GeBi2Te4, sheet, +3% biaxial strain in its plane; HSE06@PBE; calculated smallest direct gap: 1.466 eV
CaO, +3% (001) biaxial strain, out-of-plane dimension fixed; HSE06; calculated smallest direct gap: 5.533 eV [measured: unstrained CaO (NaCl type, Fm-3m): smallest direct gap 6.88 eV (single crystal, 2 K, direct gap at X point)]
PbCdI4 (P3m1), +2.4% biaxial strain in the (0001) plane; HSEsol (remark: doubtful: the step to a band edge, which was taken from another method's bands, may not hold here); calculated smallest direct gap: 2.874 eV
GaP, +2.4% (001) biaxial strain, out-of-plane dimension fixed; GW (G₀W₀@PBE); calculated smallest direct gap: 1.815 eV [measured: unstrained GaP (F-43m): smallest direct gap 2.78 eV (298 K, at zone centre)]
orthorhombic Ag2PdO2 (Immm, orthorhombic), pressurized to 8 GPa; HSEsol; calculated smallest direct gap: 2.262 eV
WMoSe4, atomically thin sheet; HSE06; calculated smallest direct gap: 2.087 eV
trigonal Ge5Si3 (P3m1, trigonal); HSE06; calculated smallest direct gap: 0.918 eV
rhombohedral Al5PAs2Sb2 (R3m, rhombohedral), using the Ga5PAs2Sb2 cell parameters; r2SCAN; calculated smallest direct gap: 0.973 eV
hexagonal SiSn (P6_3mc, hexagonal); HSE06; calculated smallest direct gap: 0.693 eV
Ge5Si (P-62m); mBJ; calculated smallest direct gap: 0.556 eV
orthorhombic In3GaP4 (Amm2, orthorhombic), pressurized to 6 GPa; PBE; calculated smallest direct gap: 0.793 eV [measured: In0.75Ga0.25P (P63mc): band gap 1.6 eV (nanostructure, 10 K, photoluminescence assigned to band-to-band emission)]
orthorhombic Sn3SiO8 (Pmmm, orthorhombic); r²SCAN+rVV10; calculated smallest direct gap: 1.483 eV
In2B3N5 (C2); PBE0; calculated smallest direct gap: 4.462 eV
rhombohedral MgZn4S5 (R3m, rhombohedral); PBE0; calculated smallest direct gap: 4.031 eV
monoclinic SnSSe (Cc, monoclinic); GW (G₀W₀@PBE); calculated smallest direct gap: 2.009 eV
monoclinic In2AlAs3 (Cc, monoclinic); HSE06@PBE; calculated smallest direct gap: 1.054 eV
cubic RbO4Cl (F-43m, cubic); r2SCAN; calculated smallest direct gap: 6.128 eV
Al5GaP6 (P31m), -1.6% biaxial strain in the (0001) plane; PBEsol; calculated smallest direct gap: 1.882 eV
tetragonal Ba2InNbO6 (P4/mmm, tetragonal), +1% equibiaxial strain in (001); HSE06@PBE; calculated smallest direct gap: 3.359 eV
WMoSSe3 (Pmn21), +1% biaxial strain in the (010) plane, other dimensions held; PBE+D3(BJ); calculated smallest direct gap: 0.950 eV
wurtzite AlSb, +2.4% (0001) biaxial strain, out-of-plane dimension fixed; GW (G₀W₀@PBE); calculated smallest direct gap: 1.144 eV [measured: unstrained AlSb (zincblende, F-43m): smallest direct gap 2.39 eV (0 K)]
ilmenite-type ZnSiO3 (R-3, rhombohedral); HSE06@PBE; calculated smallest direct gap: 5.613 eV
trigonal In8Te3Se3S2 (P3m1, trigonal), under uniaxial strain of +2.4% in the [1-100] direction, other dimensions fixed; HSE06@PBE (remark: doubtful: the gap is so narrow that the bands may be crossed or inverted); calculated smallest direct gap: 0.124 eV
rhombohedral Mg2AsI (R3m, rhombohedral), ε_[11-20] = -3%, uniaxial; PBE+D3(BJ); calculated smallest direct gap: 0.643 eV
orthorhombic MgCd3S2Se2 (Amm2, orthorhombic), using the MgZn3S2Se2 cell parameters; r2SCAN; calculated smallest direct gap: 1.761 eV
SrBiO2Br (Cmcm); HSE06; calculated smallest direct gap: 4.582 eV
o-HfO2 (Pca2_1, orthorhombic); HSE06@PBE; calculated smallest direct gap: 6.482 eV [measured: HfO2 (monoclinic, P21/c): smallest direct gap 5.61 eV (powder, 300 K, diffuse reflectance)]
tetragonal YScN2 (P4/mmm, tetragonal); HSE06; calculated smallest direct gap: 0.958 eV
rhombohedral In3GaO6 (R3, rhombohedral), +1.5% (0001) biaxial strain, out-of-plane dimension fixed; PBEsol; calculated smallest direct gap: 1.295 eV
tetragonal PbSrSn2O6 (P4mm, tetragonal); LDA; calculated smallest direct gap: 1.658 eV
monoclinic InGa2Al3P6 (Cm, monoclinic); rSCAN; calculated smallest direct gap: 2.027 eV
M'-YTaO4 (P2/c), started as P2/c; r2SCAN; calculated smallest direct gap: 4.899 eV [measured: YTaO4 (C2/c): band gap 5.0 eV (transmittance)]